First-principles data

When monoclinic Hf<sub>2</sub>SnO<sub>6</sub> in P2<sub>1</sub>/c, monoclinic is calculated with r²SCANh, the calculated band gap is 4.8 eV.
We ran r2SCAN on orthorhombic Co<sub>9</sub>Ni<sub>7</sub>H<sub>4</sub> in Cmmm, orthorhombic (remark: the magnetic order is undecided) and found that its largest atomic moment is 2.05 μB, its magnetisation is 1.24 T, its size of the spin polarisation at Fermi level is 61 % and its lead of parallel spins over the best other order is 0.0 meV per magnetic atom.
In the lab, TlLuTe2 (α-NaFeO2 type, R-3m) shows a density of 7.73 g/cm³ (X-ray density). When TlLuTe2 in P63/mmc is calculated with r²SCAN+rVV10, the density is 7.93 g/cm³ and the energy above competing phases is 5 meV/atom.
We ran PBE on tetragonal Cs<sub>5</sub>MnSe<sub>4</sub> in I-4, tetragonal and found that its magnetic moment is 0.4 μB/atom.
When Fe₃CeSi₂ in P6/mmm, #191 (spin polarization neglected) is calculated with r2SCAN, the density is 7.30 g/cm³, the cohesive energy is 4.71 eV/atom and the states at Fermi level is 1.507 per eV per atom.
We ran diffusion Monte Carlo on cohesion (with LDA's fixed nodes) on YScO3 in Pnma and found that its cohesive energy by diffusion Monte Carlo is 7.23 eV per atom.
We ran HSE06+D3 on hexagonal B<sub>8</sub>Se<sub>6</sub>S<sub>9</sub> in P6<sub>3</sub>/m, hexagonal and found that its volume is 27 Å³/atom.
When Li5Zn4Pb in I41/a is calculated with r2SCAN, the density is 5.36 g/cm³, the energy above competing phases is 11 meV/atom, the cohesive energy is 1.91 eV/atom and the states at Fermi level is 0.24 per eV per atom.
When NaMn2F6 in P42/mnm is calculated with PBE, the volume is 13 Å³/atom.
When YFeO3 (Pnma) is measured, the volume is 11.19 Å³/atom (diffraction). When hexagonal YFO in P6<sub>3</sub>/mmc, hexagonal is calculated with r²SCAN+rVV10, the volume is 12 Å³/atom.
When orthorhombic mercuric bromoiodide (HgIBr) in Cmc2<sub>1</sub>, orthorhombic is calculated with r²SCAN+D4, the density is 6.07 g/cm³ and the energy above competing phases is 5 meV/atom.
When tetragonal K<sub>5</sub>Au<sub>4</sub>Se<sub>8</sub>Br in P4/m, tetragonal is calculated with r2SCAN, the calculated band gap is 0.9 eV.
When monoclinic KNa<sub>2</sub>Zn<sub>3</sub>Sb<sub>3</sub> in Cm, monoclinic is calculated with HSEsol, the calculated least direct gap is 1.26 eV and the density is 4.19 g/cm³.
When tetragonal CsAgHgTe<sub>2</sub> in I-4m2, tetragonal is calculated with r²SCAN+rVV10, the density is 7.00 g/cm³, the energy above competing phases is 7 meV/atom and the cohesive energy is 2.50 eV/atom.
When MoBO₃ in #167 is calculated with a test of r²SCAN+U's magnetic order (no splitting calculated), the mean altermagnetic splitting in HSE06 is 0.000 eV.
When Cs2KScBr6 in Fm-3m is calculated with r²SCAN+rVV10, the formation energy is -2.0 eV/atom.
When monoclinic CaEuH<sub>4</sub> in P2<sub>1</sub>/m, monoclinic is calculated with PBE, the formation energy is -0.6 eV/atom.
When hexagonal YHg<sub>2</sub> in P6/mmm, hexagonal is calculated with r2SCAN, the magnetic moment is 0.1 μB/atom.
We ran r2SCAN on monoclinic CoBrCl in Cc, monoclinic and found that its volume is 28 Å³/atom.
When (C4H6O2)(Br2) in P-1 is calculated with r²SCAN+D4, the formation energy is -0.3 eV/atom.
When orthorhombic HfSn<sub>2</sub>O<sub>6</sub> in Pnnm, orthorhombic (gap: HSE06, wavelength: 589, thickness: 500) is calculated with HSE06, changed by as much as spin-orbit coupling changes PBE's, the calculated band gap with spin-orbit coupling is 3.71 eV.
We ran r²SCAN+rVV10 on rhombohedral FrSbPo<sub>2</sub> in R-3m, rhombohedral and found that its density is 7.46 g/cm³ and its energy above competing phases is 50 meV/atom.
When orthorhombic ThMn<sub>2</sub>B<sub>6</sub> in Immm, orthorhombic is calculated with r2SCAN, the volume is 9 Å³/atom.
When monoclinic NaBa<sub>2</sub>LuO<sub>2</sub>(O<sub>2</sub>)<sub>2</sub> in C2, monoclinic is calculated with r2SCAN, the formation energy is -2.4 eV/atom.